Simulation summary

According to GGA-PBEsol, Y2PN2 in I4/mmm, tetragonal (remark: without LO-TO splitting) has a maximum zone-center phonon frequency (no LO-TO splitting) of 529 1/cm.

At the HSE level, Al5GaP5As in Pmm2, orthorhombic (applied [001]–[010] shear of +2.25%) shows a calculated lowest direct band-gap energy E_dir of 2.104 eV, a hole eff. mass (directional harmonic avg.) of 0.329 m₀, an E_strained − E_unstrained of 2.133 meV per atom and a shearing stress of 1.454 GPa.

According to PBE0-1/3, LuSiO in R-3m, rhombohedral has a calculated bandgap energy of 2.36 eV.

According to HSE, Au2AlFeO4 in R-3m has a largest local spin magnetic moment μ_spin of 4.148 μ_B.

At the GGA-PBEsol level, Ag2CoSnS4 in I-4, tetragonal shows a volume per atom of 21.4 Å³ per atom.

At the HSE level, YbFe2Ge2 in I4/mmm (no spin) shows a calculated bandgap energy of 0.00 eV. When YbFe2Ge2 (I4/mmm) is measured, the band gap is 0 eV (a metal, no gap).

At the Hartree-Fock level, Kr (krypton) in Fm-3m, cubic (under 3 GPa) shows a calculated lowest direct band-gap energy E_dir of 16.23 eV. Experiment gives Kr (solid, Fm-3m) at ambient pressure a band gap of 11.6 eV (single crystal).

According to HSE, Cd6SSeTe4 in P-3m1, trigonal has a calculated bandgap energy of 0.00 eV.